osbornite (titanium nitride) / r²SCAN+rVV10 (remark: without LO-TO splitting) / top zone-centre optical mode 531 cm^-1
rhombohedral CdHgS2 (R3m, no. 160), uniaxial [11-20] strain of -0.5% / WC (remark: without LO-TO splitting) / top zone-centre optical mode 311 cm^-1
4H-copper (P6_3/mmc, no. 194) / PBEsol (remark: without LO-TO splitting) / top zone-centre optical mode 265 cm^-1
trigonal B2NP (P3m1, no. 156) / PBE (remark: without LO-TO splitting) / top zone-centre optical mode 953 cm^-1
rhombohedral In2Al3P2As3 (R3m, no. 160) / PBEsol (remark: without LO-TO splitting) / top zone-centre optical mode 424 cm^-1
carbon, 2D slab, +1.5% uniaxial strain along the shortest lattice vector / LDA (remark: without LO-TO splitting) / top zone-centre optical mode 1571 cm^-1
alpha-zirconium (P6_3/mmc, no. 194), (0001) in-plane biaxial strain of -3.6%, no out-of-plane cell relaxation / r2SCAN (remark: without LO-TO splitting) / top zone-centre optical mode 178 cm^-1
HfSnO4 (P21/c), +2% uniaxial strain along [001] / PBEsol (remark: without LO-TO splitting) / top zone-centre optical mode 759 cm^-1
tetragonal SrMgTi2O6 (I4mm, no. 107) / MACE-MPA-0 (machine-learned potential) (remark: without LO-TO splitting) / top zone-centre optical mode 799 cm^-1
PdAu (R-3m), +2.4% biaxial strain in the (0001) plane / EAM (force field) (remark: without LO-TO splitting) / top zone-centre optical mode 172 cm^-1
tin monoxide, 2D slab, in-plane ε_xx = ε_yy = +1% / PET-OMAD-S (machine-learned potential) (remark: without LO-TO splitting) / top zone-centre optical mode 458 cm^-1
monoclinic IrNi3Si4 (Pm, no. 6) / PET-OMat-S (machine-learned potential) (remark: without LO-TO splitting) / top zone-centre optical mode 422 cm^-1
trigonal MgZnO2 (P3m1, no. 156), biaxial ε_∥ = +2%, (0001) plane / PBEsol (remark: without LO-TO splitting) / top zone-centre optical mode 518 cm^-1
VF2 (P42/mnm), +1% biaxial strain in the (001) plane / PBE (remark: without LO-TO splitting) / top zone-centre optical mode 444 cm^-1
pyrite-type RuS2 (Pa-3), at 3 GPa / r2SCAN (remark: without LO-TO splitting) / top zone-centre optical mode 441 cm^-1
Co3O4 (Fd-3m), +4.5% biaxial strain in the (001) plane, other dimensions held / CHGNet 0.3.0 (machine-learned potential) (remark: without LO-TO splitting) / top zone-centre optical mode 387 cm^-1 [lab value: unstrained Co3O4 (Fd-3m): highest zone-centre phonon 689.6 cm⁻¹ (polycrystal, 295 K, Raman)]
orthorhombic GeZrO4 (Cmmm, no. 65), uniaxial [010] strain of +1% / PBEsol (remark: without LO-TO splitting) / top zone-centre optical mode 770 cm^-1 [lab value: unstrained GeZrO4 (I41/a): highest zone-centre phonon 802 cm⁻¹ (powder, Raman spectroscopy)]
cubic Co2ZnC (Fm-3m, no. 225) / PBEsol (remark: without LO-TO splitting) / top zone-centre optical mode 318 cm^-1
rhombohedral MoSTe (R3m, no. 160), ε = +2% along [1-100], all other strain components zero / r²SCAN+D3(BJ) (remark: without LO-TO splitting) / top zone-centre optical mode 414 cm^-1
WZ gallium arsenide, uniaxial [0001] strain of +2.4% / AM05 (remark: without LO-TO splitting) / top zone-centre optical mode 265 cm^-1 [lab value: GaAs (P63mc): highest zone-centre phonon 267 cm⁻¹ (nanostructure, Raman scattering at room temperature)]
Na2TaNbO6 (P4/m) / MACE-MPA-0 (machine-learned potential) (remark: without LO-TO splitting) / top zone-centre optical mode 880 cm^-1
rhombohedral WSSe (R3m, no. 160) / optB88-vdW (remark: without LO-TO splitting) / top zone-centre optical mode 405 cm^-1 [lab value: WSSe (Janus 2H-type monolayer, P3m1): highest zone-centre phonon 420 cm⁻¹ (monolayer, 298 K, Raman)]
Mg2Cl3Br (P3m1) / PBE+D3(BJ) (remark: without LO-TO splitting) / top zone-centre optical mode 378 cm^-1
h-barium titanate / PBE (remark: without LO-TO splitting) / top zone-centre optical mode 741 cm^-1 [lab value: BaTiO3 (P4mm): highest zone-centre phonon 515 cm⁻¹ (single crystal, Raman)]
rhombohedral In6GaAs7 (R3m, no. 160) / PET-MAD-S 1.6 (machine-learned potential) (remark: without LO-TO splitting) / top zone-centre optical mode 252 cm^-1
rhombohedral HgMgSeTe (R3m, no. 160) / PBE (remark: doubtful; without LO-TO splitting) / top zone-centre optical mode 223 cm^-1
WMoO6 (P4/mmm) / PET-OMAD-S (machine-learned potential) (remark: without LO-TO splitting) / top zone-centre optical mode 934 cm^-1
rock-salt scandium bismuthide (Fm-3m, no. 225) / RPBE (remark: without LO-TO splitting) / top zone-centre optical mode 173 cm^-1
trigonal W2S3Se (P-3m1, no. 164), biaxial ε_∥ = +1.2%, (0001) plane / SevenNet-0+D3(BJ) (machine-learned potential) (remark: without LO-TO splitting) / top zone-centre optical mode 397 cm^-1
lead selenide, 2D slab / PBEsol (remark: without LO-TO splitting) / top zone-centre optical mode 171 cm^-1
L12 Ag3In, at a pressure of 10 GPa / PBEsol (remark: without LO-TO splitting) / top zone-centre optical mode 192 cm^-1
TaWN2 (Pmm2), +1% biaxial strain in the (010) plane / PBEsol (remark: without LO-TO splitting) / top zone-centre optical mode 586 cm^-1